[r²SCAN+rVV10] Sc₁₀O₆Se₉ (C2/m): atomic volume = 18 Å³/atom
[r²SCANh] MoNO₂F₅ (P1): atomic volume = 15 Å³/atom
[r2SCAN] Ra-Hg-Sn-Bi compound Ra₈Hg₄Sn₃Bi (P4/mmm): atomic volume = 41 Å³/atom
[rev-vdW-DF2] calcium bismuth oxide (Ca₁₁Bi₂O₁₁) (I4/mmm): atomic volume = 16 Å³/atom
[r2SCAN] SrAuIn6 (P4/mmm): atomic volume = 27 Å³/atom
[r2SCAN] hafnium titanate (I4₁/a), without spin polarization: atomic volume = 11 Å³/atom
[r²SCAN+rVV10] lanthanum aluminum nitride (LaAlN₂) (I4̄2d): atomic volume = 14 Å³/atom
[r²SCAN+U] KNiO2 (Pmmn): atomic volume = 14 Å³/atom
[r²SCAN+rVV10] CsZnInTe3 (C2/c): atomic volume = 38 Å³/atom
[HSE06+D3] Bi2Se3 (C2/m): atomic volume = 29 Å³/atom [experiment: Bi2Se3 (R-3m): volume 28.38 Å³/atom (diffraction)]
[r2SCAN] IrGe (Pnma): atomic volume = 16 Å³/atom [experiment: volume 15.37 Å³/atom (diffraction)]
[r²SCAN0] cesium yttrium oxide (CsYO₂) (P6₃/mmc): atomic volume = 18 Å³/atom
[r2SCAN] calcium thorium phosphide (CaTh₄P₅) (I4/m): atomic volume = 25 Å³/atom
[r2SCAN] K₂CuVSe₂S₂ (C2): atomic volume = 26 Å³/atom
[r2SCAN] lithium yttrium zirconium nitride (Li₄Y₂Zr₃N₇) (P3̄m1): atomic volume = 11 Å³/atom
[r2SCAN] CoSc(BO₃)₂ (R3̄): atomic volume = 9 Å³/atom